| crystal | symmetry | functional | result | measured |
|---|---|---|---|---|
| ordered Sr₀.₅Ca₀.₅At₂ | P2/m | r²SCAN+rVV10 shifted to the HSE06 gap | refractive index at long wavelengths 2.06; electronic permittivity 4.24; refractive index at 589 nm 2.14; birefringence at long wavelengths 0.008; birefringence at 589 nm 0.010; Abbe number 17 | - |
| perovskite potassium magnesium fluoride | Pm-3m | r²SCAN shifted to the HSE06 gap | refractive index at long wavelengths 1.41; electronic permittivity 1.99; refractive index at 589 nm 1.42; Abbe number 130; onset of direct absorption at 1 per μm 9.91 eV; computed onset above band gap 0.30 eV | refractive index = 1.404 (at 632.8 nm), electronic permittivity = 1.85 (single crystal, infrared reflectivity at room temperature) |
| Tl₂AgICl₄ | P2/m | r²SCAN+rVV10 shifted to the HSE06 gap | refractive index at long wavelengths 2.27; electronic permittivity 5.13; refractive index at 589 nm 2.43; birefringence at long wavelengths 0.687; birefringence at 589 nm 0.923; onset of direct absorption at 1 per μm 2.64 eV | - |
| Pb₂CdO₂I₂ | C2/m | r²SCAN+rVV10 shifted to the HSE06 gap | refractive index at long wavelengths 2.40; electronic permittivity 5.74; refractive index at 589 nm 2.53; birefringence at long wavelengths 0.137; birefringence at 589 nm 0.175; Abbe number 13 | - |
| Mg₃WN₄ | Pmn2₁ | r²SCAN shifted to the HSE06 gap | refractive index at long wavelengths 2.19; electronic permittivity 4.78; refractive index at 589 nm 2.25; birefringence at long wavelengths 0.031; birefringence at 589 nm 0.035; Abbe number 25 | - |
| orthorhombic potassium magnesium chloride | - | r²SCAN shifted to the HSE06 gap | refractive index at long wavelengths 1.67; electronic permittivity 2.78; refractive index at 589 nm 1.69; birefringence at long wavelengths 0.001; birefringence at 589 nm 0.001; Abbe number 50 | - |
| strontium lanthanum gallate | Cmcm | r²SCAN shifted to the HSE06 gap | refractive index at long wavelengths 1.98; electronic permittivity 3.92; refractive index at 589 nm 2.01; birefringence at long wavelengths 0.048; birefringence at 589 nm 0.050; Abbe number 41 | SrLaGaO4 (tetragonal, I4/mmm): electronic permittivity = 4.54 (along a, infrared reflectance); SrLaGaO4 (alloy, I4/mmm): refractive index = 2.0189 (in the basal plane, ellipsometry at 488 nm) |
| Sr4GeTeI2 | P2/m | r²SCAN shifted to the HSE06 gap + spin-orbit coupling | refractive index at long wavelengths 2.68; electronic permittivity 7.19; refractive index at 589 nm 2.64; birefringence at long wavelengths 0.196; birefringence at 589 nm 0.322; onset of direct absorption at 1 per μm 0.65 eV | - |
| Ba₆RhAs₂Br₃ | C2/m | r²SCAN+rVV10 shifted to the HSE06 gap | refractive index at long wavelengths 2.61; electronic permittivity 6.83; refractive index at 589 nm 3.69; birefringence at long wavelengths 0.116; birefringence at 589 nm 0.687; onset of direct absorption at 1 per μm 2.02 eV | - |
| YCoF6 | C2 | r²SCAN+U shifted to the HSE06 gap | refractive index at long wavelengths 1.53; electronic permittivity 2.35; refractive index at 589 nm 1.55; birefringence at long wavelengths 0.036; birefringence at 589 nm 0.040; Abbe number 37 | - |
| beryllium phosphide | P4₂/nmc | r²SCAN shifted to the HSE06 gap | refractive index at long wavelengths 3.01; electronic permittivity 9.03; refractive index at 589 nm 3.29; birefringence at long wavelengths 0.020; birefringence at 589 nm 0.048; onset of direct absorption at 1 per μm 2.57 eV | - |
| C₂₁H₁₆N₂O | Cc | r²SCAN+rVV10 shifted to the HSE06 gap | refractive index at long wavelengths 1.98; electronic permittivity 3.92; refractive index at 589 nm 2.22; birefringence at long wavelengths 0.547; birefringence at 589 nm 0.641; onset of direct absorption at 1 per μm 2.24 eV | - |
| C₅H₆N₄O | P2₁ | r²SCAN+rVV10 shifted to the HSE06 gap | refractive index at long wavelengths 1.89; electronic permittivity 3.57; refractive index at 589 nm 1.99; birefringence at long wavelengths 0.393; birefringence at 589 nm 0.479; Abbe number 9.1 | - |
| Rb₂VBr₂Cl₄ | I4/mmm | r²SCAN+U+rVV10 shifted to the HSE06 gap | refractive index at long wavelengths 1.97; electronic permittivity 3.89; refractive index at 589 nm 2.18; birefringence at long wavelengths 0.055; birefringence at 589 nm 0.114; onset of direct absorption at 1 per μm 2.34 eV | - |
| Y₂ZrSe₅ | Cmcm | r²SCAN+rVV10 shifted to the HSE06 gap | refractive index at long wavelengths 2.63; electronic permittivity 6.90; refractive index at 589 nm 3.07; birefringence at long wavelengths 0.151; birefringence at 589 nm 0.340; onset of direct absorption at 1 per μm 2.15 eV | - |
| PmTbS₃ | Pnma | r²SCAN shifted to the HSE06 gap | refractive index at long wavelengths 2.64; electronic permittivity 6.98; refractive index at 589 nm 2.86; birefringence at long wavelengths 0.037; birefringence at 589 nm 0.034; onset of direct absorption at 1 per μm 2.03 eV | - |